First-principles data

The (001) surface plane of PbSeO3 [P2_1/m, #11] (12.8 Å thick) was studied in HSE06@PBE, where its theoretical lowest direct band-gap energy E_dir equals 4.455 eV. Measurements on bulk PbSeO3 (P21/m) find a band gap of 3.17 eV.
The (11-20) surface plane of Ga2NP [P3m1, #156] (7.0 Å thick) was studied in PBE+D3(BJ), where its theoretical lowest direct band-gap energy E_dir equals 1.130 eV.
Within r²SCAN, SrCuSb [P63/mmc] (remark: doubtful: the gap is so narrow that the bands may be crossed or inverted) is found to have a theoretical lowest direct band-gap energy E_dir of 0.749 eV.
The (11-20) surface plane of YScAlN3 [P3m1, #156] (9.5 Å thick) was studied in DFT-LDA, where its theoretical lowest direct band-gap energy E_dir equals 1.264 eV.
The (11-20) surface plane of ordered Ga0.5Al0.5N [P3m1, #156] (7.9 Å thick) was studied in GGA-PBE, where its theoretical lowest direct band-gap energy E_dir equals 2.202 eV.
rock-salt KF was studied in GGA-PBEsol, where its theoretical lowest direct band-gap energy E_dir equals 6.184 eV. In experiments on it, the band gap is 10.7 eV (rocksalt).
Within PBE0, the (010) surface plane of SnSiGe [Cm, #8] (8.4 Å film with H-terminated surfaces) is found to have a theoretical lowest direct band-gap energy E_dir of 2.591 eV.
ZrNCl [R-3m] was studied in PBE+D3(BJ), where its theoretical lowest direct band-gap energy E_dir equals 2.143 eV. When it is measured, the smallest direct gap is 3.4 eV (at an unstated temperature, by optical absorption).
Within r2SCAN+D3(BJ)-ATM, an isolated sheet of Pt3Se4S2 [R3, #146] (1-layer) is found to have a theoretical lowest direct band-gap energy E_dir of 1.844 eV.
A sheet of Ge2SSe [P21/m] (1 layer) was studied in rev-vdW-DF2, where its theoretical lowest direct band-gap energy E_dir equals 1.373 eV. In the lab, bulk Ge2SSe (alloy, Pnma) shows a smallest direct gap of 1.38 eV (polarised absorption and photoreflectance).
w-BN [P63mc] was studied in HSE, where its theoretical lowest direct band-gap energy E_dir equals 9.968 eV. As measured, BN (hexagonal (h-BN), P63/mmc) has a smallest direct gap of 6.45 eV (film, doped, 300 K, photocurrent excitation spectroscopy).
Within GGA-PBE, the (110) surface of rock-salt PbTe [Fm-3m] (13.6 Å film) is found to have a theoretical lowest direct band-gap energy E_dir of 0.791 eV. Experimentally, bulk PbTe (rocksalt, Fm-3m) has a smallest direct gap of 0.32 eV (300 K).
The (11-20) surface plane of ordered AlAs0.5Sb0.5 [R3m, #160] (8.5 Å thick) was studied in HSE06@PBE, where its theoretical lowest direct band-gap energy E_dir equals 1.925 eV.
Within GGA-PBE, the (010) surface plane of Nb2O5 [Pmmn, #59] (12.9 Å thick) is found to have a theoretical lowest direct band-gap energy E_dir of 2.286 eV. Experimentally, bulk Nb2O5 (orthorhombic, Pbam) has a band gap of 3.5 eV.
Within HSE06@PBE, an isolated sheet of Sb2Se3 [Pnma, #62] (number of layers: 2) is found to have a theoretical lowest direct band-gap energy E_dir of 1.341 eV. Measurements on bulk Sb2Se3 (Pnma) find a smallest direct gap of 1.22 eV.
An isolated sheet of 3R-MoS2 [R3m, #160] (number of layers: 2) was studied in DFT-LDA, where its theoretical lowest direct band-gap energy E_dir equals 1.766 eV.